Computed values

B2 nickel monoaluminide [Pm-3m] was studied in r2SCANh, where its volume equals 12 Å³/atom. When it is measured, the volume is 11.96 Å³/atom (diffraction). m-hafnium(IV) oxide (at the r2SCAN geometry) was studied in G0W0 and the Bethe-Salpeter equation, for the lowest exciton, which may be dark or indirect, where its calculated optical gap equals 5.61 eV. When it is measured, the band gap is 5.7 eV (monoclinic). Within G₀W₀@PBE, ferroelectric tin hexathiohypodiphosphate (at the r2SCAN geometry) is found to have a calculated least direct gap of 3.16 eV. Within vdW-DF2, wurtzite indium mononitride [P6_3mc] is found to have a longitudinal speed of sound of 5.20 km/s, a transverse speed of sound of 2.85 km/s and a Debye temperature of 367 K. Experimentally, it has a Debye temperature of 660 K (wurtzite, calorimetric, calorimetry). Within vdW-DF-cx, PbAlO(BO3) [Pnma] is found to have a formation energy of -2.4 eV/atom. Within RPA, D022 niobium trialuminide [I4/mmm] (at the r2SCAN geometry) is found to have a formation energy of -0.5 eV/atom. Within HSE06, cubic SrTiO3 [Pm-3m] is found to have a lattice constant a of 3.895 Å. In experiments on it, a = 3.905 Å (perovskite, 298 K, cubic or pseudocubic cell). Ce2O3 [P-3m1] was studied in r2SCAN+D3 (remark: in its own antiferromagnetic order), where its net magnetic moment equals 0.0 μB/atom. hcp osmium was studied in r2SCAN, where its lattice constant c equals 4.317 Å. Experiment gives it a = 2.74, c = 4.32 Å (hcp, 298 K). indium trifluoride [R-3c] (at the r2SCAN geometry) was studied in PBE0, where its calculated least direct gap equals 7.23 eV. Experimentally, InF3 (R-3c) has a band gap of 8.2 eV. α-quartz germanium(IV) oxide [P3_121] was studied in RPBE, where its formation energy equals -1.5 eV/atom. Measurements on it find a formation enthalpy of -550 kJ/mol (298 K, thermochemical tables). Cu2ZnSnS4 [I-4] was studied in PBE, where its formation energy equals -0.5 eV/atom. In the lab, it shows a formation enthalpy of -468 kJ/mol, or -0.606 eV per atom (at 298 K, by reaction calorimetry from simple sulphides). Within PBE, SrHI3O9 [P21/c] is found to have a volume of 16 Å³/atom. Within vdW-DF-cx, NiCr2O4 [Fd-3m] is found to have a volume of 10 Å³/atom. When NiCr2O4 (Fd-3m) is measured, the volume is 10.24 Å³/atom (302 K, diffraction). sinoite (disilicon dinitride oxide) was studied in HSE06, where its bulk modulus equals 144 GPa. Within LAK, Cs2ZnGe3Se8 [P212121] is found to have a formation energy of -0.8 eV/atom.